Simulation summary

With hybrid DFT (HSE06), we obtain for the (110) surface of AlSb [F-43m] (6.5 Å film) an ionization potential of 5.26 eV. Experiment gives it an ionisation energy of 5.22 eV ((110) face).
With HSE06@PBE, we obtain for the 2H-GaP (10$\bar{1}$0) surface (10.0 Å thick film) an ionization potential of 5.67 eV. Experiment gives GaP (F-43m) an ionisation energy of 5.83 eV (photothreshold).
Calculations on an ultrathin sheet of GeCr$_2$SiTe$_6$ [R3, No. 146] (layer number N = 1) with rVV10 yield an ionization potential of 5.10 eV.
With DFT (PBEsol), we obtain for the Li$_2$TaNbO$_6$ (010) surface [Amm2, No. 38] (9.8 Å thick film) an ionization potential of 7.59 eV.
Calculations on the AlPO$_4$ (100) surface [I$\bar{4}$, No. 82] (5.1 Å thick film) with DFT (PBEsol) yield an ionization potential of 8.46 eV.
Calculations on the B$_2$AsSb (11$\bar{2}$0) surface [R3m, No. 160] (7.0 Å thick film) with PBE+D4 yield an ionization potential of 4.87 eV.
With DFT (PBE), we obtain for an ultrathin sheet of Si$_4$H (bromine replacing the outermost hydrogen) an ionization potential of 5.36 eV.
With PBE+D3(BJ), we obtain for an ultrathin sheet of PbZnSeTe [R3m, No. 160] (layer number N = 1) (remark: doubtful) an ionization potential of 5.55 eV.
With DFT (r2SCAN), we obtain for the SnZnSi$_2$O$_6$ (001) surface [C2/c, No. 15] (7.7 Å thick film) an ionization potential of 6.45 eV.
Calculations on the (11-20) surface of Li3As [P6/mmm] (11.3 Å film) with HSE06@PBE yield an ionization potential of 4.42 eV.
With DFT (PBEsol), we obtain for a sheet of WMoS3Se (remark: doubtful) an ionization potential of 5.86 eV.
Calculations on the zinc-blende BP (110) surface [F$\bar{4}$3m, No. 216] (20.8 Å thick film) with r2SCAN+D3(BJ) yield an ionization potential of 5.66 eV.
Calculations on the (11-20) surface of SnGeSeTe [R3m] (6.3 Å film) with DFT (r2SCAN) yield an ionization potential of 4.92 eV.
With DFT (PBEsol), we obtain for an ultrathin sheet of GeSb$_2$Te$_4$ (remark: doubtful) an ionization potential of 5.04 eV.
With PBE+D3(BJ), we obtain for an ultrathin sheet of O1-NiO$_2$ [P$\bar{3}$m1, No. 164] (2-layer) an ionization potential of 8.02 eV.
With DFT (PBE), we obtain for the zinc-blende ZnS (110) surface (15.4 Å thick film) an ionization potential of 6.08 eV. When it is measured, the ionisation energy is 7.5 eV ((110) face, photoemission).
Calculations on an ultrathin sheet of Bi$_2$Sb$_2$Se$_3$Te$_3$ with RPBE+D3 yield an ionization potential of 5.26 eV.
With DFT (PBEsol), we obtain for the GaAlP$_2$ (11$\bar{2}$0) surface [P3m1, No. 156] (9.6 Å thick film) an ionization potential of 5.63 eV.
With DFT-LDA, we obtain for an ultrathin sheet of Zr$_2$SnPtSe$_8$ an ionization potential of 5.61 eV.
With DFT (PBEsol), we obtain for the In$_2$O$_3$ (010) surface [Pbcn, No. 60] (5.5 Å thick film) an ionization potential of 6.34 eV. Experiment gives In2O3 (Ia-3) an ionisation energy of 8.15 eV.
With PBE+D3(BJ), we obtain for an ultrathin sheet of InSb$_3$Se$_3$Te$_3$ [Cm, No. 8] (layer number N = 1) (remark: doubtful) an ionization potential of 5.33 eV.
Calculations on the BSbO$_4$ (110) surface [I4$_1$/amd, No. 141] (4.4 Å thick film) with HSE06@PBE yield an ionization potential of 9.39 eV.
With DFT (PBEsol), we obtain for the (010) surface of HgP4 [P21/c] (15.6 Å film) an ionization potential of 4.93 eV.
Calculations on the (110) surface of zinc-blende AlAs [F-43m] (18.1 Å film) with HSE06@PBE yield an ionization potential of 5.74 eV. Experimentally, AlAs (F-43m) has an ionisation energy of 6 eV.